HSE06 run on CdSiCl6 (R-3) finished: second-order elastic constant C33 = 69.89 GPa, second-order elastic constant C44 = 16.63 GPa, Poisson's ratio (Voigt–Reuss–Hill average) = 0.274, longitudinal wave speed c_L in a polycrystal = 3.945 km s⁻¹, isotropic aggregate V_S = 2.202 km s⁻¹, Debye temperature (elastic) = 257.9 K
MACE-MPA-0 (machine-learned potential) run on B4N2PAs (P3m1) finished: volume per atom = 9.5 A^3/atom
PBEsol run on CaMgPH (R-3m), ε_biax = +1% in the (0001) plane finished: hole effective mass (harmonic mean over directions) = 0.365 mₑ, strain energy = 1.357 meV per atom, average in-plane stress (tensile positive) = 1.260 GPa
r²SCAN run on Cd4Hf3SnO12 (P-1), uniaxially strained by +1.5% along [001] finished: photon energy at which the absorption coefficient reaches 10 μm⁻¹ = 4.177 eV, optical reflectivity at a wavelength of 589 nm = 13.68 %, refractive index at 589 nm = 2.174, extinction coefficient k at 589 nm = 0.000, refractive index at 193 nm = 2.572, extinction coefficient k at 193 nm = 1.063
r²SCAN run on ZrVMo2N4 (P3m1) finished: volume per atom = 10.2 A^3/atom
PBEsol run on manganese aluminum boride MAB phase, ε_biax = -2.4% in the (100) plane finished: cell parameter a = 2.914 Å, b-axis length = 10.73 Å, c-axis lattice parameter = 2.731 Å, ρ = 6.162 g/cm^3, average nearest-neighbor distance ⟨d_NN⟩ = 1.980 Å, smallest first-neighbour distance of aluminum = 2.210 Å; vs expt.: Mn2AlB2 (Cmmm): a = 2.92, b = 11.061, c = 2.896 Å (powder XRD, on the paper's own axes)
r²SCAN run on Hf2Zr5C3N4 (R3m), at a pressure of 12 GPa finished: volume per atom = 11.8 A^3/atom
optB88-vdW run on Sc3P2Bi (P63/mmc), uniaxially strained by -4.5% along [0001] (remark: doubtful: the average over energy may be far from the value at the Fermi level itself, and can even change the other way) finished: D(E) averaged from about 0.4 eV below to about 0.4 eV above E_F = 0.376 states/eV per atom
PET-MAD-S 1.6 (machine-learned potential) run on Hf5TeS3 (Cm) finished: formation enthalpy = -1.11 eV atom⁻¹
PBEsol run on B2 AgCd, ε_biax = +1.5% in the (001) plane (remark: doubtful) finished: strain energy = 1.435 meV per atom
LDA run on Zr3Se2Te4 (P-3m1), ε_biax = -1.5% in the (0001) plane finished: volume per atom = 26.2 A^3/atom
r²SCAN run on Mn2FeCoC4 (I-4), uniaxially strained by -3.6% along [001] finished: D(E) averaged from about 0.2 eV below to about 0.2 eV above E_F = 0.589 states/eV per atom, spin polarization near the Fermi level = -1.72 %, max. atomic spin moment m_s = 1.457 Bohr magnetons
PBEsol run on SnCdSSe (P2/m), ε_biax = -1.6% in the (001) plane finished: strain energy = 3.134 meV per atom, average in-plane stress (tensile positive) = -1.357 GPa
r2SCAN+D3(BJ) run on C14H14B2N2O12Pt (P-1), at a pressure of 1.5 GPa (remark: doubtful: two programs disagree under rVV10) finished: ΔV/V_0 = -7.049 %
PBEsol run on Hf4Ni3 (P6/mmm), on the lattice of Ta4Ni3 finished: D(E) averaged from about 0.2 eV below to about 0.2 eV above E_F = 0.626 states/eV per atom, Voigt–Reuss–Hill shear modulus = 92.76 GPa, E_VRH = 245.6 GPa, second-order elastic constant C11 = 392.1 GPa, second-order elastic constant C12 = 165.8 GPa, second-order elastic constant C13 = 139.7 GPa
vdW-DF-cx run on C2H4N2O2 (P21/c) finished: hole effective mass (harmonic mean over directions) = 2.815 mₑ
PBEsol run on Mn2MoN (R3m), ε_biax = -1% in the (11-20) plane finished: D(E) averaged from about 0.2 eV below to about 0.2 eV above E_F = 1.021 states/eV per atom, mean Fermi speed = 2.578 10⁵ m/s, spin polarization near the Fermi level = -5.66 %, max. atomic spin moment m_s = 0.922 Bohr magnetons, strain energy = 2.994 meV per atom, average in-plane stress (tensile positive) = -4.821 GPa
OFR2 run on Mn3AuN (P-4m2) finished: optical reflectivity at a wavelength of 589 nm = 46.82 %, refractive index at 589 nm = 3.375, extinction coefficient k at 589 nm = 2.499, refractive index at 193 nm = 1.423, extinction coefficient k at 193 nm = 1.974
LDA run on hcp copper finished: D(E) averaged from about 0.2 eV below to about 0.2 eV above E_F = 0.322 states/eV per atom, mean Fermi speed = 9.983 10⁵ m/s
r2SCAN+D3(BJ)-ATM run on vacancy-ordered double perovskite rubidium hexachloroplatinate, ε_biax = +1% in the (001) plane finished: frequency of the lowest Γ-point optical mode (negative values denote imaginary frequencies) = 50.51 cm^-1, average high-frequency dielectric constant = 3.172, orientationally averaged refractive index in the long-wavelength limit = 1.781, optical birefringence (extraordinary minus ordinary) = 0.001; vs expt.: unstrained Rb2PtCl6 (Fm-3m): refractive index 1.817 (powder, at 589 nm, grain immersion in white light)
r²SCAN run on MgLa2FeSe6 (R-3) (remark: doubtful) finished: formation enthalpy = -1.41 eV atom⁻¹
PBEsol run on Ru7Co3 (P-6m2) finished: cell parameter a = 2.653 Å, c-axis lattice parameter = 20.54 Å, ρ = 11.73 g/cm^3, average nearest-neighbor distance ⟨d_NN⟩ = 2.540 Å
LDA run on BiAsTe3 (R3m) finished: calculated lowest direct bandgap = 0.323 eV
HSE06+D3(BJ) run on Pt5PdS12 (C2/m) finished: calculated bandgap = 1.26 eV
PBEsol+DMFT run on Ca2Ni4AgSb3 (P-4m2), using the Ca2Pd4AgSb3 cell parameters finished: largest paramagnetic-state d-shell local moment at long times = 0.186 Bohr magnetons, maximum short-time (τ = 0) d-shell moment = 0.985 Bohr magnetons, ratio of the quasiparticle effective mass to the band mass = 1.595
PBEsol run on platinum(II) sulfide (P42/mmc), +1.5% equibiaxial strain in (001), other strain components zero (remark: doubtful) finished: hole effective mass (harmonic mean over directions) = 0.385 mₑ
PBEsol run on Sr2OTe (P4/nmm) finished: average electron effective mass = 0.34 mₑ
LDA run on Fe4TiSi3 (P4/mmm) finished: D(E) averaged from about 0.2 eV below to about 0.2 eV above E_F = 0.271 states/eV per atom
r²SCAN run on Cs2SnBr4I2 (I4/mmm), on the lattice of Cs2SnCl4I2 finished: bulk elastic modulus = 20 GPa
SCAN run on KLaSn2O6 (P4/mmm), uniaxially strained by -1.2% along [100] (remark: doubtful) finished: hole effective mass (harmonic mean over directions) = 2.380 mₑ
PBEsol run on Co6PtPd (P4/mmm), uniaxially strained by +2.4% along [110] finished: net spin moment = 1.39 Bohr magnetons per atom
PBEsol run on CsNa2Bi (Fm-3m), on the lattice of CsNa2Sb finished: bulk elastic modulus = 21 GPa